Computed values

Compound, Symmetry, Case, Theory, Remark, Result, lab value
orthorhombic Zr3WRu2Si3 (010), Amm2, d_slab = 11.9 Å, PBE, -, computed band gap 0.00 eV, -
pyrite-type RuSe2 (001), -, d_slab = 11.9 Å, PBE, -, computed direct band gap 0.472 eV, -
galena (PbS), Fm-3m, "neutral S interstitial, 32-atom cell, Pb-rich", PBE, -, formation enthalpy 2.86 eV, -
In4S5Se, C2, "neutral Se-on-S antisite (site 1 of 3), 40-atom cell, from the pure elements", PET-OMat-S (machine-learned potential), -, formation enthalpy 0.17 eV, -
rock-salt VC, Fm-3m, -, PBEsol, -, average DOS within approximately ±0.2 eV of the Fermi level 0.546 states/eV per atom; Fermi velocity averaged over the Fermi surface 4.798 10⁵ m/s, -
CuPt-ordered InGaAs2, R3m, "(11-20) surface, 8.4 Å film", PBE, -, computed direct band gap 0.935 eV, "Ga0.5In0.5As (alloy, F-43m): band gap = 0.72 eV (polycrystal, 300 K, direct, n = 5e16 to 2.5e18 cm-3, photoconductivity)"
WC-type NbN, P-6m2, "neutral O interstitial, 36-atom simulation cell", r2SCAN, -, average DOS within approximately ±0.4 eV of the Fermi level 0.080 states/eV per atom, -
HfTi2N3, I4/mmm, "neutral Ti vacancy, 30-atom cell", PBEsol, -, average outward relaxation of the first-neighbor shell around the defect 0.078 Å; greatest distance moved by any host atom 0.144 Å, -
Pt4Se3S3Te2, -, atomically thin sheet, PBE, doubtful, ionization potential (IP) 4.71 eV, -
CoFe, -, "(110) film, about 10 Å thick, with Ga for the outermost Fe", PBE, -, average DOS within approximately ±0.2 eV of the Fermi level 0.542 states/eV per atom; spin polarization P close to the Fermi level -18.73 %; largest local spin magnetic moment μ_spin 2.796 Bohr magnetons, -
rhombohedral CdHgTe2 (11-20), R3m, d_slab = 6.9 Å, HSE06, -, ionization potential (IP) 5.49 eV, -
orthorhombic SnGe2 (010), Imm2, "film thickness: 19.3 Å, termination: H", PBE, -, E_vac − EF 4.40 eV, -
D022 NbAl3, I4/mmm, -, PBE, -, average DOS within approximately ±0.4 eV of the Fermi level 0.160 states/eV per atom, -
orthorhombic BaSrTi2O6, Imm2, -, TPSS, doubtful: it includes the strain energy of another functional's geometry, excess enthalpy over a mechanical mixture of Amm2 BaTiO3 and Amm2 SrTiO3 8.265 meV atom⁻¹, -
orthorhombic TiTaAl6, Cmmm, "Ta-site vanadium, site fraction 1/4", PBE, -, average DOS within approximately ±0.4 eV of the Fermi level 0.337 states/eV per atom, -
BaFe2P2, I4/mmm, -, PET-OMat-S (machine-learned potential), -, enthalpy of formation -0.83 eV atom⁻¹, -
Fe2CoMn, P4/mmm, -, PBEsol, -, average volume per atom 10.8 Å³/atom, -
LiRuGa2, -, "(110) film, about 11 Å thick", PBE, -, average DOS within approximately ±0.2 eV of the Fermi level 0.465 states/eV per atom, -
monoclinic AlB3N2P2 (010), Cm, d_slab = 4.6 Å, MACE-MPA-0 (machine-learned potential), -, surface energy γ 0.74 J/m², -
Hf3ZrO8, I-42m, -, PET-OMAD-S (machine-learned potential), -, excess enthalpy over a mechanical mixture of P42/nmc HfO2 and P42/nmc ZrO2 0.344 meV atom⁻¹, -
In3GaTeSe3, P3m1, "Bi substituting for Se (site 3 of 3), 1 in 12", PBE+D3(BJ), -, a 4.074 Å; c lattice constant 16.51 Å; average of the 3 shortest interatomic distances from the doping site 2.849 Å; relative change in mean atomic volume 1.504 %, -
ZrNBr, Pmmn, -, LDA, -, average volume per atom 20.5 Å³/atom, volume = 21.37 Å³/atom (diffraction)
Mo2SSe3, C2/m, "sheet, 2 layers", LDA, -, computed direct band gap 1.366 eV, -
hcp Co, P63/mmc, "(10-10) surface, 12.8 Å film", RPBE, -, magnetic moment per atom 1.63 μB per atom, -
tetragonal GeSiO4 (001), P-42_1m, d_slab = 16.7 Å, HSE06@PBE, -, computed direct band gap 2.866 eV, -
orthorhombic Mg2ZnO3 (001), Immm, d_slab = 13.6 Å, PBE, -, ionization potential (IP) 4.41 eV, -
Fe2GeSi, P21, -, r2SCAN, -, magnetic moment per atom 0.67 μB per atom, "FeSi0.5Ge0.5 (alloy, cubic FeSi type, P213): saturation moment per atom = 0.1 μB (polycrystal, 5 K, spontaneous moment, SQUID magnetometry)"
Sc4InN5, I4/mmm, -, PET-OMAD-S (machine-learned potential), without LO-TO splitting, highest-frequency Γ mode without LO–TO splitting 630 cm⁻¹, -
rhombohedral GaAl3O6, R3, -, HSE06@PBE, -, computed maximum gap around the Fermi energy 6.658 eV; computed electronic gap between occupied and empty levels 6.658 eV, "GaAl3O6 (alloy, R-3c): band gap = 7.88 eV (film, XPS energy-loss onset)"
trigonal Ta2VC3, P-3m1, "neutral Ta vacancy, 24-site supercell, all Δμ = 0 relative to the elemental phases", r2SCAN, -, formation enthalpy 4.05 eV, -
InAlGa2O6, R3, -, HSE06, doubtful: it includes the strain energy of another functional's geometry, excess enthalpy over a mechanical mixture of R3 InGa3O6 and R3 InAl3O6 -1.999 meV atom⁻¹, -
gamma-MoC (11-20), -, d_slab = 5.8 Å, PBE, -, E_vac − EF 3.90 eV, MoC (phase not stated): work function = 3.8 eV